crystal, space group, system, functional, remark, result, lab value
CrSi2, P6422, -, GGA-PBEsol, -, C33 439.4 GPa; C44 160.2 GPa; VRH Poisson's ratio 0.187; v_L (polycrystal) 9.166 km s⁻¹; aggregate shear-wave velocity V_S 5.688 km s⁻¹; elastic Debye temperature θ_D 825.0 K, "C33 385.2 GPa (single crystal), C44 149.1 GPa (single crystal), Poisson's ratio 0.18, Debye temperature 793 K (single crystal, from elastic constants, from the single-crystal elastic constants of Nakamura)"
Co₂RuSi₂, "I4/mmm, #139", -1% biaxial strain in the (001) plane, mBEEF, -, density of states within about 0.2 eV of the Fermi energy 0.975 states/eV per atom; strain energy E_s 2.230 meV per atom; avg. in-plane stress (+ = tension) -2.573 GPa, -
SiSeH2, Cm, -, rVV10, doubtful, lowest q = 0 optical phonon frequency ν_opt (minus sign if imaginary) 96.95 1/cm, -
calcium bismuthide, "P-3m1, #164", -, r²SCAN, doubtful: it relaxed to a cell whose proportions differ from the given one's by over 8%, calculated min. direct gap 1.195 eV, -